{"compound": "AuCu3-type LaSn3", "method": "PBE+SOC", "remark": "doubtful", "DOS near E_F (about ±0.2 eV) [states/eV per atom]": 0.628}
{"compound": "Na4MgMn3F12", "space_group": "Cmmm", "method": "DFT (r2SCAN)", "maximum local spin moment [μ_B]": 4.620}
{"compound": "Ca3Hg3As2P", "space_group": "P-6", "method": "DFT (r2SCAN)", "remark": "doubtful: it includes the strain energy of another functional's geometry", "E_f [eV per atom]": -0.67}
{"compound": "Na2 O6 Pt1", "space_group": "R-3", "system": "at a pressure of 6 GPa", "method": "DFT (PBEsol)", "calculated E_g (direct) [eV]": 1.579}
{"compound": "insoluble anhydrite (CaSO4)", "method": "optB88-vdW", "electron effective mass m* [mₑ]": 0.52}
{"compound": "Al1 As1 P1 Sb1", "space_group": "Pmm2", "method": "DFT (PBEsol)", "remark": "without LO-TO splitting", "top zone-centre optical mode [cm⁻¹]": 317}
{"compound": "Re1 S1 Se1", "space_group": "P6_3mc", "method": "LDA+SOC", "N(E_F) [states/eV per atom]": 0.762}
{"compound": "F1 H3 Mg1 Zn1", "space_group": "Amm2", "method": "HSE06+D3(BJ)", "calculated E_g (direct) [eV]": 3.430}
{"compound": "Zr3GeO8", "space_group": "Immm", "method": "rigid-ion Morse (force field)", "atomic volume [A^3/atom]": 12.0, "lab value": "Zr3GeO8 (I-42m): volume = 10.91 Å³/atom (diffraction)"}
{"compound": "Pt2 Se4 Te2 V1", "space_group": "C2/m", "method": "vdW-DF", "DOS near E_F (about ±0.2 eV) [states/eV per atom]": 0.537, "degree of spin polarisation around E_F [%]": 60.19, "maximum local spin moment [μ_B]": 1.678}
{"compound": "NaAg3I4", "space_group": "P-43m", "system": "+0.75% biaxial strain in the (001) plane", "method": "GFN1-xTB (tight binding)", "calculated E_g (direct) [eV]": 2.861}
{"compound": "C2 Si1 Ti1", "space_group": "R3m", "method": "DFT (PBEsol)", "E_f [eV per atom]": -0.10}
{"compound": "calcite CaCO3", "space_group": "R-3c", "system": "-0.8% biaxial strain in the (0001) plane", "method": "r2SCAN+D4", "calculated E_g (direct) [eV]": 5.813}
{"compound": "BN", "system": "sheet", "method": "LAK", "calculated E_g (direct) [eV]": 5.498}
{"compound": "Li4 Nb1 O4", "space_group": "I4/m", "method": "DFT (PBEsol)", "atomic volume [A^3/atom]": 10.5}
{"compound": "Cd1 Mg1 O4 Zn2", "space_group": "P3m1", "system": "at a pressure of 8 GPa", "method": "GW (G₀W₀@PBE)", "calculated electronic band gap [eV]": 1.53}